Crystal, Space group, System, experiment, Method, Remark, Result
tetragonal RbCuO, I4/mmm, -, -, AM05, -, calculated widest gap near the Fermi level 1.130 eV; calculated gap between filled and empty levels 1.130 eV
orthorhombic ordered Ga₀.₇₅Al₀.₂₅P₀.₇₅Sb₀.₂₅, Amm2, "Ti substituting for Al, substitution level 1/4", -, DFT-r2SCAN, -, calculated widest gap near the Fermi level 0.337 eV; calculated gap between filled and empty levels 0.093 eV
rhombohedral SrPdBi₂O₆, R3, "Sb substituting for Bi (site 2 of 2), substitution level 1/8", -, GW (G0W0 from r²SCAN), "doubtful: the cells may differ in a second way, such as a distortion that only some of them made, so their differences needn't come from the stated change", calculated widest gap near the Fermi level 1.849 eV; calculated gap between filled and empty levels 1.849 eV
tetragonal Cs₃LaI₆, P4₂/m, "Sr substituting for La, substitution level 1/4", -, DFT-HSE06, -, calculated widest gap near the Fermi level 4.102 eV; calculated gap between filled and empty levels 0.064 eV; net spin moment of the cell 1 μB; largest spin moment on one atom 0.220 μB
monoclinic Zn₆S₂Se₃Te, Cm, "Sb substituting for Se (site 2 of 3), substitution level 1/9", -, DFT-HSE06, -, calculated widest gap near the Fermi level 1.766 eV; calculated gap between filled and empty levels 0.000 eV
Hf₃S₂SeTe₃, -, "neutral Se-on-Te antisite in a sheet, 36-site supercell", -, HSE12, -, calculated widest gap near the Fermi level 0.855 eV; calculated gap between filled and empty levels 0.855 eV
wurtzite magnesium selenide, -, "Sb substituting for Mg, substitution level 1/24", "undoped MgSe (zinc blende, F-43m): band gap = 4.05 eV (300 K)", r²SCAN0, -, calculated widest gap near the Fermi level 2.440 eV; calculated gap between filled and empty levels 2.440 eV; net spin moment of the cell 1 μB; largest spin moment on one atom 0.420 μB
α-bismuth telluride, -, "Sc substituting for Bi, substitution level 1/14", "undoped Bi2Te3 (trigonal, R-3m): band gap = 0.13 eV", HSE12s, -, calculated widest gap near the Fermi level 1.119 eV; calculated gap between filled and empty levels 1.119 eV
tetragonal Rb₂CrF₅, P4/mmm, "Se substituting for F (2-fold site), substitution level 1/20", -, HSEsol, -, calculated widest gap near the Fermi level 2.227 eV; calculated gap between filled and empty levels 1.767 eV; net spin moment of the cell 1 μB; largest spin moment on one atom 2.529 μB
skippenite (Bi₂Se₂Te), -, "S substituting for Te, substitution level 1/7", "undoped Bi2Se2Te (alloy, R-3m): band gap = 0.25 eV (ARPES at 10-80 K)", HSE06+D3(BJ), -, calculated widest gap near the Fermi level 1.011 eV; calculated gap between filled and empty levels 1.011 eV
rhombohedral BaPb₂C₂O₆F₂, R3̄m, "Cu substituting for Pb, substitution level 1/8", -, rVV10, -, calculated widest gap near the Fermi level 2.717 eV; calculated gap between filled and empty levels 0.742 eV
Cu3Ga3Se2Te4, Cc, "neutral Te-on-Se antisite (site 2 of 2), 24-atom cell", -, DFT-HSE06, -, calculated widest gap near the Fermi level 1.231 eV; calculated gap between filled and empty levels 1.231 eV
alpha-sodium dichromate, -, "Cl substituting for O (site 1 of 7), substitution level 1/28", -, DFT-HSE06, -, calculated widest gap near the Fermi level 3.099 eV; calculated gap between filled and empty levels 3.099 eV; net spin moment of the cell 1 μB; largest spin moment on one atom 0.811 μB
ZnGeO3, Pnma, -, -, PBE0, -, calculated widest gap near the Fermi level 4.733 eV; calculated gap between filled and empty levels 4.733 eV
monoclinic ordered In₀.₂₅Al₀.₇₅P₀.₂₅As₀.₇₅, Pm, -, -, DD-RSH-CAM, -, calculated widest gap near the Fermi level 2.152 eV; calculated gap between filled and empty levels 2.152 eV
monoclinic ordered In₀.₂Al₀.₈P₀.₆Sb₀.₄, Cm, "As substituting for P (site 3 of 3), substitution level 1/9", -, N12, -, calculated widest gap near the Fermi level 1.049 eV; calculated gap between filled and empty levels 1.049 eV
orthorhombic B₄PAs₂Sb, Pmm2, "neutral vacant As site (site 1 of 2), 32-site supercell", -, DFT-HSE06, -, calculated widest gap near the Fermi level 0.653 eV; calculated gap between filled and empty levels 0.000 eV
geikielite (magnesium titanate), R3̄, "Pd substituting for Mg, substitution level 1/8", "undoped MgTiO3 (geikielite, R-3): band gap = 3.7 eV", DFT-HSE06, -, calculated widest gap near the Fermi level 2.900 eV; calculated gap between filled and empty levels 2.900 eV; net spin moment of the cell 2 μB; largest spin moment on one atom 1.374 μB
Ag2CdSiS4, Pmn21, -, "band gap = 2.56 eV (powder, diffuse reflectance)", DFT (LDA), -, calculated widest gap near the Fermi level 0.767 eV; calculated gap between filled and empty levels 0.767 eV
monoclinic ordered In₀.₇₅Al₀.₂₅P₀.₇₅Sb₀.₂₅, Pm, "As substituting for Sb, substitution level 1/4", -, r²SCAN+D4, -, calculated widest gap near the Fermi level 0.541 eV; calculated gap between filled and empty levels 0.541 eV
tetragonal Ba₂Sc₂O₅, P4/mmm, "Sr substituting for Sc, substitution level 1/8", -, DFT-HSE06, -, calculated widest gap near the Fermi level 2.565 eV; calculated gap between filled and empty levels 0.575 eV; net spin moment of the cell 1 μB; largest spin moment on one atom 0.206 μB
orthorhombic ordered ScTa₀.₅Nb₀.₅O₄, Immm, -, -, DFT-HSE06, -, calculated widest gap near the Fermi level 3.643 eV; calculated gap between filled and empty levels 3.643 eV
trirutile MgBi₂O₆, -, "Cl substituting for O (site 2 of 2), substitution level 1/24", "undoped MgBi2O6 (trirutile, P42/mnm): band gap = 1.61 eV", DFT-HSE06, -, calculated widest gap near the Fermi level 0.543 eV; calculated gap between filled and empty levels 0.000 eV
tetragonal ScGe₂TaO₈, I4̄, "Nb substituting for Ta, substitution level 1/4", -, PBEsol0, -, calculated widest gap near the Fermi level 5.460 eV; calculated gap between filled and empty levels 5.460 eV
tetragonal ordered Sc₀.₅In₀.₂₅Al₀.₂₅N, P4/mmm, "neutral vacant In site, 32-site supercell", -, DFT (LDA), doubtful, calculated widest gap near the Fermi level 0.564 eV
K2TeI4, I4/mmm, -, -, DFT (LDA), -, calculated widest gap near the Fermi level 1.265 eV; calculated gap between filled and empty levels 1.265 eV
Sc₂BiSbTe₆, -, sheet, -, DFT (LDA), -, calculated widest gap near the Fermi level 1.123 eV; calculated gap between filled and empty levels 1.123 eV
wolframite-type gallium tantalate, P2/c, "Sc substituting for Ga, substitution level 1/4", "undoped GaTaO4 (P2/c): band gap = 4.61 eV (powder, diffuse reflectance)", DFT-HSE06, -, calculated widest gap near the Fermi level 5.159 eV; calculated gap between filled and empty levels 5.159 eV
monoclinic AuO, P2₁/c, -, -, PBE0, -, calculated widest gap near the Fermi level 1.598 eV; calculated gap between filled and empty levels 1.598 eV
rhombohedral NaAg₂SbBr₆, R3, -, -, DFT-r2SCAN, -, calculated widest gap near the Fermi level 2.646 eV; calculated gap between filled and empty levels 2.646 eV
tetragonal Lu₂MnSe₄, I4₁/amd, -, -, PBEsol0, -, calculated widest gap near the Fermi level 2.270 eV; calculated gap between filled and empty levels 2.270 eV; largest spin moment on one atom 4.550 μB
cubic K₃OBr, Pm3̄m, "S substituting for O, dopant: S, 25%", -, DFT-HSE06, -, calculated widest gap near the Fermi level 2.225 eV; calculated gap between filled and empty levels 2.225 eV